First-principles data

AM05 run on NiCo₂Fe₃ [P4/mmm], (001)-plane biaxial strain: -2.4% finished: volume = 10.9 Å³/atom
HSE run on TiBaO₃ [Amm2], (100)-plane biaxial strain: -1.2% finished: calculated smallest direct gap = 4.162 eV; vs experimental value: unstrained TiBaO3 (tetragonal, P4mm): smallest direct gap 3.05 eV (single crystal, 298 K, from k^2 extrapolation, optical absorption edge)
DFT-LDA run on TaVO5 [Pm], on the lattice of TaNbO5 (remark: doubtful) finished: mean electron mass = 0.62 m_e
HSE06@PBE run on Ruddlesden-Popper HfSr₂O₄ [I4/mmm], (100)-plane biaxial strain: -0.8% finished: calculated smallest direct gap = 5.607 eV
GGA-PBEsol run on Ga₄TeSeS₂ [Fmm2], -1% uniaxial strain parallel to [001] finished: energy relative to the unstrained cell = 0.279 meV/atom, uniaxial stress, positive in tension = -0.299 GPa
DFT-LDA run on MoSeTe, sheet, +1.2% biaxial strain in its plane (remark: doubtful) finished: ionization energy = 5.81 eV
GGA-PBE run on B3 ZnO, +0.8% uniaxial strain parallel to [111] (remark: without LO-TO splitting) finished: top optical phonon = 359 cm-1; vs experimental value: ZnO (P63mc): highest zone-centre phonon 552 cm⁻¹ (the silent B1 mode, at 10 K, by inelastic neutron scattering, on a single crystal)
rSCAN run on Ru₂Si [P6₃/mmc], P = 16 GPa finished: calculated band gap = 0.00 eV
rigid-ion Morse (force field) run on rutile GeO₂ finished: shear modulus (Hill average) = 164.2 GPa, Young's modulus (Hill average) = 412.5 GPa, elastic constant C11 = 435.2 GPa, elastic constant C12 = 184.1 GPa, elastic constant C13 = 184.4 GPa, elastic constant C33 = 576.9 GPa; vs experimental value: shear modulus 150.8 GPa (rutile structure, 298 K, isotropic average), Young's modulus 378 GPa (tetragonal), C11 337.2 GPa (rutile structure, 298 K), C12 188.2 GPa (single crystal, ultrasonics), C13 187.4 GPa (single crystal, ultrasonics), C33 599.4 GPa (single crystal, ultrasonics)
MACE-MPA-0 (machine-learned potential) run on MoS₂, 2D slab, uniaxial strain of +1% parallel to the shortest primitive vector, no Poisson relaxation finished: energy relative to the unstrained cell = 1.422 meV/atom, uniaxial stress, positive in tension = 1.510 N/m
r²SCAN+SOC run on SnSTe [P6̄m2], in the WSTe lattice finished: density of states within about 0.4 eV of the Fermi level = 0.469 states/eV per atom
GFN1-xTB (tight binding) run on WS₃ [P4/nmm], P = 4.5 GPa (remark: doubtful: it relaxed to a cell whose proportions differ from the given one's by over 8%) finished: calculated band gap = 0.00 eV
r²SCAN run on Au₃InO₂ [Pmma], +1.5% uniaxial strain parallel to [001] finished: density of states within about 0.4 eV of the Fermi level = 0.157 states/eV per atom, energy relative to the unstrained cell = 0.107 meV/atom, uniaxial stress, positive in tension = 0.222 GPa
r²SCAN run on Eu2HgIn [Fm-3m] finished: energy of formation = -0.62 eV/atom
MACE-MPA-0 (machine-learned potential) run on MoSiC₂ [P6₃mc], (0001)-plane biaxial strain: -1% finished: lowest optical phonon at the zone centre (negative if imaginary) = 80.36 cm⁻¹
GGA-PBEsol run on PbSn₂Si [P4̄m2] finished: volume = 32.0 Å³/atom
PW91 run on layered hexagonal AlN [P63/mmc], started as P63/mmc finished: volume = 9.9 Å³/atom; vs experimental value: AlN (P63mc): volume 10.43 Å³/atom (diffraction)
GGA-PBE run on BiSn₂Co₇Ag₂ [P3m1] finished: volume = 14.6 Å³/atom
r²SCAN run on MgCd2ZnTe4 [P3m1] finished: calculated band gap = 1.48 eV
GGA-PBEsol run on PdPt₃Si₄ [Pm], (010)-plane biaxial strain: -2% finished: density of states within about 0.2 eV of the Fermi level = 0.219 states/eV per atom, energy relative to the unstrained cell = 7.989 meV/atom, mean in-plane stress, positive in tension = -4.550 GPa
r²SCAN+rVV10 run on GaAlY₆C₂ [Fm3̄m] finished: longitudinal speed of sound in a polycrystal = 6.175 km/s, transverse speed of sound in a polycrystal = 3.885 km/s, elastic Debye temperature = 447.9 K
PET-OMat-S+D3(BJ) (machine-learned potential) run on Cd3ZnS3Se [R3m] finished: volume = 24.5 Å³/atom
HSE run on ZnMgO₂ [Cm], Cm-type ordering finished: calculated band gap = 3.55 eV; vs experimental value: Mg0.5Zn0.5O (alloy): band gap 4.5 eV (film, metastable solid solution)
PET-OMat-S (machine-learned potential) run on Sr2TiBiO6 [Fm-3m] finished: volume = 14.4 Å³/atom